PBEsol gives BaSr2MgTe4 (#10) a calculated Eg of 1.34 eV.
r²SCAN50 gives C40 CrSi2 (uniaxial strain ∥ [11-20]: +2%) a calculated Eg of 3.93 eV. As measured, unstrained CrSi2 (hexagonal C40, P6222) has a band gap of 0.4 eV (quoted from earlier experiments).
N12-SX gives Ca3SnF2 (#63) (at a pressure of 0.5 GPa) a calculated Eg of 1.35 eV.
B3PW91 gives C11H13ClN2O (#2) (uniaxial strain ∥ [100]: +1.5%) a calculated Eg of 4.57 eV.
PBEsol+DMFT gives PtMo2Se2Te4 (#187) a calculated Eg of 0.00 eV.
LDA gives Cs2PbZn2S4 (#12) (biaxially strained by +1.6% in the (001) plane, cell otherwise fixed) a calculated Eg of 1.39 eV.
HSE06 gives KAg3CdC6N6 (#149) (under biaxial strain of +1.5% in the (0001) plane) a calculated Eg of 3.57 eV.
HSE06 predicts that MgBe2Zn3Te6 (#156) has a calculated Eg of 2.59 eV.
SOGGA predicts that Sn4S5Se2Te (P3m1) (-2.25% uniaxial strain along [11-20], other dimensions held) has a calculated Eg of 0.00 eV.
PBEsol predicts that CoV3P4 (Pm) has a calculated Eg of 0.00 eV.
HSE06 gives Ti12CO3N2 (#35) (at a pressure of 5 GPa) a calculated Eg of 0.00 eV.
MS1 gives MgCd4O5 (#87) a calculated Eg of 0.21 eV.
HSE06 gives Pb3Bi4 (#215) (at a pressure of 2 GPa) a calculated Eg of 0.00 eV.
r2SCAN predicts that V2MoNi (P4/mmm) (at 6 GPa) has a calculated Eg of 0.00 eV.
rev-vdW-DF2 predicts that alpha-nitrogen (N) (shear strain of +2.25% between the [001] and [110] directions) has a calculated Eg of 7.07 eV. Measurements on N2 (Pa-3) find an optical gap of 8.5 eV (film, 6 K, VUV absorption).
HSE12s predicts that L10 NiFe (P4/mmm) (+4.5% shear strain between [001] and [110]) has a calculated Eg of 0.00 eV.
HSE06 predicts that SrMoO4 (#140) has a calculated Eg of 4.24 eV.
r²SCAN+D3(BJ) gives Hf2TiO5 (Cmc21) (at 8 GPa) (remark: doubtful: the cells may differ in a second way, such as a distortion that only some of them made, so their differences needn't come from the stated change) a calculated Eg of 0.00 eV.
HSE06 predicts that cristobalite-type GeO2 (#92) has a calculated Eg of 5.55 eV. In the lab, GeO2 (amorphous) shows an optical gap of 5.6 eV (absorption edge, fused glass).
B3LYP gives Ba2LaAcO4I2 (Amm2) a calculated Eg of 5.05 eV.
HISS predicts that C10H8Cl2F2N2Pt (#2) has a calculated Eg of 4.29 eV.
HSE06 gives Nb4Co3Ni3Cu2 (Pm) a calculated Eg of 0.00 eV.
HSE06 predicts that Mo3S4 (#148) (at a pressure of 6 GPa) has a calculated Eg of 0.00 eV. In experiments on Mo3S4 (Mo6PbS8 type, R-3) at ambient pressure, the band gap is 0 eV (a metal, no gap).
PBEsol predicts that Hf2PtGe (#11) (under biaxial strain of +0.5% in the (001) plane) has a calculated Eg of 0.00 eV.
SCAN gives Al2GeTe (#122) (at a pressure of 4 GPa) a calculated Eg of 1.16 eV.
LAK predicts that NaGaHfTe4 (Cm) has a calculated Eg of 0.17 eV.
HSE06+D3(BJ) gives C20H10Br8O4 (P-1) a calculated Eg of 3.06 eV.
PBEsol gives Ga2InPAs2 (#156) (biaxially strained by +3% in the (0001) plane, cell otherwise fixed) a calculated Eg of 0.00 eV.
optB86b-vdW gives PbNb6S16 (#38) (at a pressure of 4 GPa) a calculated Eg of 0.00 eV.
HSE06 gives Hg2Be3SSe4 (R3m) a calculated Eg of 1.04 eV.
r2SCAN gives Cu3Co4Ni5 (#25) (at a pressure of 5 GPa) a calculated Eg of 0.00 eV.
B1WC predicts that SnAs4Se7 (#164) (uniaxial strain ∥ [11-20]: -1.2%) has a calculated Eg of 0.73 eV.